Calculated properties

At the r²SCAN+D3(BJ) level, iodine at the selenium position (next to 3 Sn) in Se8Sn3Zr (P-3m1) (6.25% I) (remark: doubtful) shows a net magnetic moment of the simulation cell (spin only) of 0.352 Bohr magnetons and a largest atomic spin magnetic moment of 0.077 Bohr magnetons. At the LDA level, AlB2Re2 (Cmmm) shows a cell parameter a of 3.023 Å, a cell parameter along the b axis of 11.50 Å and a c lattice constant of 3.002 Å. At the WC level, Al5As4GaSb2 (Cm) (remark: doubtful: it includes the strain energy of another functional's geometry) shows an E_mix (ref. Al3As2Sb and Ga3As2Sb, both Imm2) of -2.812 meV/atom. At the PBEsol level, PtS2SnTe2 (Cm) shows a theoretical energy gap between occupied and unoccupied states of 0.000 eV. At the r²SCAN level, a (111)-oriented fluorite-type nickel disilicide surface (15.6 Å film) shows a density of states within about 0.2 eV of the Fermi energy of 0.305 states/eV per atom. At the MACE-MPA-0 (machine-learned potential) level, zirconium ditelluride (ZrTe2) (P-3m1) (remark: doubtful: it includes the strain energy of another functional's geometry) shows a formation energy from the elements of -0.87 eV per atom. Measurements on it find a formation enthalpy of -294.1 kJ/mol, or -1.016 eV/atom (powder, 298.15 K, fluorine combustion calorimetry). At the rev-vdW-DF2 level, the (100) facet of hafnium titanate (HfTiO4) (C2/m) (10.0 Å film) shows a valence band maximum below the vacuum level of 6.24 eV. According to PET-MAD-S 1.6 (machine-learned potential), the (010) surface of Pb3Se2Te (C2/m) (20.2 Å film) has a γ_surf of 0.35 J m⁻². At the PBE level, a neutral zinc vacancy defect in Al3GaO8Zn2 (R-3m) (28-atom cell) shows a net magnetic moment of the simulation cell (spin only) of 2 Bohr magnetons and a largest atomic spin magnetic moment of 0.415 Bohr magnetons. According to PBEsol, a (110)-oriented AgF2Li surface (I-42d) (9.2 Å film) has a CBM depth below vacuum of 4.48 eV. At the PBE level, Ag2O (P42/nnm) (under -1.6% of biaxial strain in the (001) plane) shows a cell parameter a of 4.739 Å and a c lattice constant of 4.944 Å. According to LDA, a neutral Al vacancy in theta-Al2Cu (I4/mcm) (24-atom cell) has a density of states within about 0.4 eV of the Fermi energy of 0.360 states/eV per atom.